Simulation summary

rev-vdW-DF2 run on ordered Ge1.5Si1.5C2 (R3m), at 4 GPa finished: theoretical bandgap energy = 0.00 eV
N12-SX run on BI3 (P63/m), at 6 GPa finished: theoretical bandgap energy = 2.78 eV
HSEsol run on NbPt (Pmma) finished: theoretical bandgap energy = 0.00 eV; vs lab value: NbPt (phase not stated): band gap 0 eV (a metal, no gap)
DFT-LDA run on Ti5ZnSn2 (I4/mmm) finished: theoretical bandgap energy = 0.00 eV
hybrid DFT (HSE06) run on Pb2Nd2ZnW2O12 (R-3) finished: theoretical bandgap energy = 3.85 eV
DFT-LDA run on normal spinel MgAl2O4, uniaxial [111] strain of +1.5% finished: theoretical bandgap energy = 5.17 eV
vdW-DF3-opt2 run on SbS (P-3m1), +0.5% isotropic strain within the (0001) plane finished: theoretical bandgap energy = 0.00 eV
revPBE0 run on TeSe (P1), +1% strain along [100], no Poisson relaxation (remark: doubtful: the step to a band edge, which was taken from another method's bands, may not hold here) finished: theoretical bandgap energy = 1.85 eV; vs lab value: unstrained Se0.5Te0.5 (alloy, P3121): optical gap 0.75 eV (approximate, nominal composition, optical absorption)
hybrid DFT (HSE06) run on Ti3Co2Cu (P4/mmm) finished: theoretical bandgap energy = 0.00 eV
PBEsol+SOC run on CuPt-ordered GaP0.5As0.5, at 1.5 GPa finished: theoretical bandgap energy = 1.00 eV; vs lab value: GaP0.5As0.5 (alloy, F-43m) at ambient pressure: band gap 2.05 eV
DFT (r2SCAN) run on Pt16BiAs (C2/m) finished: theoretical bandgap energy = 0.00 eV
DFT (r2SCAN) run on NiAs-type BeTe (P63/mmc), at 5 GPa finished: theoretical bandgap energy = 0.00 eV; vs lab value: BeTe (F-43m) at ambient pressure: band gap 2.8 eV
BEEF-vdW run on In7P6Sb (Cm) (remark: doubtful: the gap is so narrow that the bands may be crossed or inverted) finished: theoretical bandgap energy = 0.08 eV
DFT (PBEsol) run on La2Ni4PdSi3 (P-4m2) finished: theoretical bandgap energy = 0.00 eV
HSE06+D3(BJ) run on C4N5S3 (P-1), +2% uniaxial strain along [010] finished: theoretical bandgap energy = 0.00 eV
DFT (r2SCAN) run on Mn6Te5S (R3) finished: theoretical bandgap energy = 0.86 eV
DFT (PBEsol) run on Pb2Cd6Se7S (Cm) finished: theoretical bandgap energy = 0.00 eV
DFT (r2SCAN) run on Ba4NiBiO8 (Cmmm), +4.5% strain along [001], no Poisson relaxation finished: theoretical bandgap energy = 0.00 eV
DFT-LDA run on AsNO2F6 (C2/m), at 1 GPa finished: theoretical bandgap energy = 3.66 eV
HSE12s run on Nb2Co2GaBi (I-42d) finished: theoretical bandgap energy = 1.15 eV
vdW-DF-cx run on Ti4PtNiAl6 (Imm2), -0.5% isotropic strain within the (001) plane finished: theoretical bandgap energy = 0.00 eV
CAM-B3LYP run on AgCNS (C2/c), +4.5% shear strain between [100] and [010] finished: theoretical bandgap energy = 6.49 eV; vs lab value: AgCNS (C2/c): band gap 3.4 eV (powder, nanostructure, diffuse reflectance)
hybrid DFT (HSE06) run on In4Al3P5As2 (R3m), at 4 GPa finished: theoretical bandgap energy = 1.70 eV
DFT (r2SCAN) run on Mg2YSbO6 (R3) finished: theoretical bandgap energy = 4.18 eV
hybrid DFT (HSE06) run on YSc2Ga3N6 (Cm) finished: theoretical bandgap energy = 2.14 eV
M06-HF run on InGa2Al2P5 (C2221) finished: theoretical bandgap energy = 5.95 eV
hybrid DFT (HSE06) run on InVO4 (I41/a) finished: theoretical bandgap energy = 3.20 eV
hybrid DFT (HSE06) run on K2SrZn2S4 (C2/m) finished: theoretical bandgap energy = 3.29 eV
DFT (PBEsol) run on Cr6SnP (Pm-3) finished: theoretical bandgap energy = 0.00 eV
r²SCAN+D3(BJ) run on GaAlSTeSe (P1), P1 order with 36% unlike pairs finished: theoretical bandgap energy = 2.54 eV
rev-vdW-DF2 run on Hf4SnS9Se (P3m1), at 6 GPa finished: theoretical bandgap energy = 0.17 eV
r²SCAN+D3(BJ) run on 1T-HfSe2 (P-3m1) finished: theoretical bandgap energy = 0.82 eV; vs lab value: band gap 1.13 eV